First-principles data

[CAM-B3LYP] ScAl2N3 [Cm, no. 8], Mg_Sc (site 2 of 2), 1 in 6: calculated largest gap near EF = 4.368 eV, calculated occupied-unoccupied gap = 3.211 eV, total magnetization of the cell = 1 μ_B, maximum site-projected spin moment = 0.316 μ_B
[hybrid DFT (HSE06)] Rb4Au2O [P-1]: calculated largest gap near EF = 1.519 eV, calculated occupied-unoccupied gap = 1.519 eV
[DD-r²SCANH] ilmenite-type ZnSiO3 [R-3]: calculated largest gap near EF = 7.525 eV, calculated occupied-unoccupied gap = 7.525 eV
[DSH] Ca2SnS4 [Ama2, no. 40]: calculated largest gap near EF = 4.269 eV, calculated occupied-unoccupied gap = 4.269 eV; vs measured: Ca2SnS4 (orthorhombic): band gap = 2.32 eV
[hybrid DFT (HSE06)] Cd2Hg2SSe3 [Pm, no. 6]: calculated largest gap near EF = 0.663 eV, calculated occupied-unoccupied gap = 0.663 eV
[DFT-PBEsol] CsTe [Pbam], Ba substituting for Cs, 12.5% Ba: calculated largest gap near EF = 0.453 eV, calculated occupied-unoccupied gap = 0.000 eV
[PBE0] MgZn2O3 [P-3m1, no. 164], V_Mg[0], 48-atom cell (remark: doubtful: the moment doesn't fit the electron count, so bands are partly filled on this k-mesh): calculated largest gap near EF = 2.874 eV, calculated occupied-unoccupied gap = 0.000 eV, total magnetization of the cell = 1.5 μ_B, maximum site-projected spin moment = 0.221 μ_B; vs measured: MgZn2O3 (alloy, P63mc): band gap = 3.99 eV (film, optical transmission)
[DFT-PBEsol] tetragonal perovskite KNbO3, Br_O (next to 1 Nb), 1 in 18: calculated largest gap near EF = 1.669 eV, calculated occupied-unoccupied gap = 0.000 eV
[HISS] Ag2PbGeS4 [Ama2, no. 40], Br_S (site 3 of 3), 12.5% Br: calculated largest gap near EF = 1.527 eV, calculated occupied-unoccupied gap = 1.527 eV, total magnetization of the cell = 1 μ_B, maximum site-projected spin moment = 0.232 μ_B; vs measured: undoped Ag2PbGeS4 (orthorhombic, Ama2): band gap = 1.68 eV
[hybrid DFT (HSE06)] α-Cu3V2O8, Sn_V, 1 in 4 (remark: doubtful): calculated largest gap near EF = 1.361 eV; vs measured: undoped Cu3V2O8 (P-1): band gap = 2.18 eV (powder, diffuse reflectance)
[hybrid DFT (HSE06)] Al2SiSe [I-42d, no. 122]: calculated largest gap near EF = 1.779 eV, calculated occupied-unoccupied gap = 1.779 eV
[DFT-PBEsol] Mg2Pb2SnS5 [C2/m, no. 12], Na_Mg, 1 in 6: calculated largest gap near EF = 0.237 eV, calculated occupied-unoccupied gap = 0.000 eV